First-principles data

| Formula | Symmetry | System | Theory | Remark | Result | measured |
|---|---|---|---|---|---|---|
| Zn4SSe2Te | No. 25 | under 1 GPa pressure | PBEsol | doubtful | long-wavelength refractive index (mean over directions) 2.768 | - |
| Fe2Co3Pt | P-3m1 | -1.2% uniaxial strain along [0001] | EAM (force field) | - | energy relative to the unstrained cell 1.739 meV/atom; uniaxial stress, positive in tension -4.154 GPa | - |
| Hf3Zr3PtNi | No. 146 | - | optPBE-vdW | - | volume 19.8 Å³/atom | - |
| W3VS6Se2 | No. 156 | - | rVV10 | - | volume 19.2 Å³/atom | - |
| Fe3Sn2 | No. 166 | +3% biaxial strain in (0001), no Poisson relaxation | r2SCAN | - | calculated band gap 0.00 eV | - |
| Au3Ni4 | No. 12 | ferromagnetic | PBEsol | - | density of states within about 0.4 eV of the Fermi level 1.494 states/eV per atom; spin polarisation near the Fermi level -41.68 %; largest spin moment on one atom 0.442 μB | - |
| alpha-O | C2/m | at 4.5 GPa | mBJ | - | magnetic moment 1.00 μB/atom | - |
| Pt | No. 166 | (0001) biaxial strain, ε = -1% | r2SCAN | - | strain normal to the (0001) plane 1.133 % | - |
| L21 MnPd2In | - | - | r2SCAN | - | magnetic moment 1.11 μB/atom | - |
| FeNb2Se6 | C2/m | - | r²SCAN+rVV10 | - | formation energy -0.75 eV/atom | - |
| PtAgCuAl | Pmmm | +1.5% shear strain between [010] and [100] | rev-vdW-DF2 | - | density of states within about 0.2 eV of the Fermi level 0.376 states/eV per atom; mean Fermi velocity 7.053 10⁵ m/s; energy relative to the unstrained cell 0.940 meV/atom; shear stress 1.357 GPa | - |
| FePSe | No. 14 | [001] axis strained uniaxially by +1.5% | r2SCAN | doubtful: the gap is so narrow that the bands may be inverted | electron effective mass 1.82 m_e | - |
| MgLa2NbO6 | No. 148 | - | r2SCAN | doubtful: a missing or small moment may come from starting with too little spin, or none | density of states within about 0.2 eV of the Fermi level 0.444 states/eV per atom | - |
| Ru3Ga2B2 | Cmmm | on the lattice of Ru3Al2B2 | r²SCAN+SOC | - | density of states within about 0.2 eV of the Fermi level 0.417 states/eV per atom | - |
| C10H10Cl2HgN6O2 | No. 2 | - | PET-OMAD-S+D3(BJ) (machine-learned potential) | - | volume 10.5 Å³/atom | volume 11.54 Å³/atom (298 K, diffraction) |
| La3Zn4Si2 | P-62m | - | PBEsol | - | volume 21.1 Å³/atom | - |